Simulation summary

cubic iron (space group Fm-3m), +0.8% biaxial strain parallel to (001) | PET-OMAD-S (machine-learned potential) | volume: 9.9 Å³/atom [experiment: unstrained Fe (Im-3m): volume = 11.78 Å³/atom (298 K, diffraction)]
O3-NaCoO2 (space group R-3m) | DFT-r2SCAN | volume: 9.3 Å³/atom
SbNbO4 (space group P4/mmm) | SevenNet-0 (machine-learned potential) | volume: 11.6 Å³/atom [experiment: SbNbO4 (Pna21): volume = 13.47 Å³/atom (diffraction)]
hexagonal Ti3Ir3GeSi2 (space group P-6) | DFT-PBEsol | volume: 14.5 Å³/atom
rhombohedral boron subphosphide (space group R-3m) | DFT-r2SCAN | volume: 8.7 Å³/atom
B2 AuZn | DFT-r2SCAN | volume: 15.7 Å³/atom [experiment: volume = 16.23 Å³/atom (diffraction)]
trigonal WCrRu2N4 (space group P3m1) | DFT-PBEsol (remark: not the ground state) | volume: 9.6 Å³/atom
orthorhombic CsO3Cl (space group Pmn21), +4.5% biaxial strain parallel to (100) | DFT-PBE | volume: 22.5 Å³/atom [experiment: unstrained CsO3Cl (R3m): volume = 19.67 Å³/atom (298 K, diffraction)]
trigonal PbCd2SSe2 (space group P-3m1), +3.6% biaxial strain parallel to (0001) | AM05 | volume: 24.3 Å³/atom
rhombohedral Ba4ZrMn3O12 (space group R-3m) | PBE+U | volume: 13.8 Å³/atom
TlCuAl2O4 (space group P-6m2) | SevenNet-l3i5 (machine-learned potential) | volume: 11.8 Å³/atom
tetragonal TiFeCoPt (space group P4mm), uniaxial strain ∥ [110]: +1% | PET-OMat-S (machine-learned potential) | volume: 13.6 Å³/atom
rhombohedral SnPbSeTe (space group R3m) | rVV10 | volume: 32.1 Å³/atom
Ti4AlN3 MAX phase | DFT-r2SCAN | volume: 11.2 Å³/atom [experiment: volume = 11.33 Å³/atom (diffraction)]
rhombohedral CuBiH4 (space group R-3m) | DFT-r2SCAN | volume: 10.3 Å³/atom
rhombohedral Cd2WGeO6 (space group R3) | DFT-PBE | volume: 13.4 Å³/atom